DFT results

- Pd₂Ge (space group P6₃/mmc): PBEsol volume 14.6 A^3/atom
- Nb8C5 (space group R-3m): r²SCAN enthalpy of formation -0.64 eV per atom
- AgInAsCl (space group I212121), -1% biaxial strain in the (001) plane: SevenNet-0+D3(BJ) (machine-learned potential) (remark: doubtful: it relaxed to a cell whose proportions differ from the given one's by over 8%) volume 27.5 A^3/atom
- KLaRu₂O₆ (space group Amm2): MACE-MPA-0+D3(BJ) (machine-learned potential) volume 12.4 A^3/atom
- In₂TeSe (space group Cm): PBEsol (remark: doubtful: the gap is so narrow that the bands may be crossed or inverted) calculated E_gap 0.14 eV
- TaMo (space group Cmmm): LDA volume 16.0 A^3/atom
- ZrAsBr, two-dimensional crystal, uniaxial ΔL/L_0 = -1.2% along the in-plane direction orthogonal to a shortest lattice vector: PW91 (remark: doubtful) electron affinity (EA) 3.61 eV
- GeSi₄C₅ (space group Cm), uniaxial [010] strain of +3%, laterally clamped: PET-OMAD-S (machine-learned potential) E(ε) − E(0) 12.96 meV per atom, uniaxial normal stress (compression negative) 12.74 GPa
- VNbO₄ (space group Cmmm), +3% (001) biaxial strain, out-of-plane dimension fixed: MACE-MPA-0 (machine-learned potential) E(ε) − E(0) 21.31 meV per atom, mean in-plane stress σ_∥ (positive = tensile) 9.165 GPa
- Hf3TiN4 (space group Cmmm), +1% biaxial strain in the (100) plane: r²SCAN volume 11.2 A^3/atom
- Ni₄AgCuSn₂ (space group Pm), [001]–[010] shear strain: +4.5%: PBEsol density of states within about 0.2 eV of the Fermi energy 0.604 states/eV per atom, E(ε) − E(0) 4.215 meV per atom, shear stress 2.155 GPa
- Au3Ag3In2 (space group P-6m2): LDA (remark: doubtful: it includes the strain energy of another functional's geometry) enthalpy of formation -0.11 eV per atom
- NiFe₃N (space group Pm-3m): optB88-vdW density of states within about 0.2 eV of the Fermi energy 1.055 states/eV per atom, spin polarisation of the electronic states near the Fermi level -49.94 %, highest spin moment of any atom 2.327 μB
- PbMg₄SeTe₄ (space group R3m): r²SCAN lattice parameter a 4.510 angstrom, c lattice constant 58.48 angstrom, density 4.321 g cm⁻³, average nearest-neighbor distance 2.760 angstrom
- C14 Laves phase NbFe2 (space group P63/mmc): WC density of states within about 0.4 eV of the Fermi energy 1.395 states/eV per atom, spin polarisation of the electronic states near the Fermi level -4.97 %, highest spin moment of any atom 1.292 μB
- Mn₂PI (space group Cm), -2% [100] uniaxial strain: PBE maximum first-shell bond length around iodine 3.257 angstrom, mean transverse normal strain 0.237 %
- ZrTi₃Si₄ (space group Pmmm), -1% [100] uniaxial strain: PBEsol density of states within about 0.2 eV of the Fermi energy 0.585 states/eV per atom, E(ε) − E(0) 0.688 meV per atom, uniaxial normal stress (compression negative) -1.245 GPa
- RbAgCuBr₄ (space group P4₂/mmc), +2% isotropic strain within the (100) plane: RPBE calculated E_gap 0.00 eV
- Pb₂SnNb₃O₉ (space group P-3m1), -1% [11-20] uniaxial strain: vdW-DF-cx density of states within about 0.4 eV of the Fermi energy 0.352 states/eV per atom
- cristobalite-type BAsO₄, -3% isotropic strain within the (001) plane: PBEsol volume 11.2 A^3/atom [experiment: unstrained BAsO4 (I-4): volume = 11.26 Å³/atom (diffraction)]
- In₇P₄As₃ (space group R3m): PBE lattice parameter a 4.283 angstrom, c lattice constant 73.45 angstrom, density 4.920 g cm⁻³, average nearest-neighbor distance 2.602 angstrom
- Si₃CSn₂ (space group P3m1), at 4 GPa: PBE density of states within about 0.2 eV of the Fermi energy 0.304 states/eV per atom
- rock-salt HfC, +1.5% [001] uniaxial strain: PBEsol volume 12.4 A^3/atom
- RuGe₂ (space group Fm-3m): r2SCAN+rVV10 (remark: doubtful: it includes the strain energy of another functional's geometry) enthalpy of formation 0.03 eV per atom
- LuLaTe₆, two-dimensional crystal, in-plane strain: -1.5%, biaxial: vdW-DF-C09 calculated E_gap 0.00 eV
- wurtzite ZnO (space group P63mc), -0.5% uniaxial strain along [0001]: GW (G₀W₀@LDA) calculated E_gap 2.22 eV [experiment: unstrained ZnO (wurtzite, P63mc): band gap = 3.37 eV]
- rock-salt CaS (space group Fm-3m): r²SCAN volume 23.2 A^3/atom [experiment: volume = 23.03 Å³/atom (diffraction)]
- Al₄SbAs₃ (space group Pmm2): PET-OMat-S (machine-learned potential) (remark: without LO-TO splitting) highest Γ-point phonon frequency 365 1/cm
- MnS₂ (space group Pa-3): r²SCAN magnetic moment 0.33 μB per atom
- orthorhombic IrSi: r²SCAN volume 14.2 A^3/atom [experiment: volume = 13.99 Å³/atom (diffraction)]
- Ga₂NAs (space group R3m), -0.75% [1-100] uniaxial strain: MACE-MPA-0 (machine-learned potential) volume 17.3 A^3/atom
- NaYSe₂ (space group R-3m), at the lattice parameters of NaYS₂: PBE (remark: without LO-TO splitting) highest Γ-point phonon frequency 236 1/cm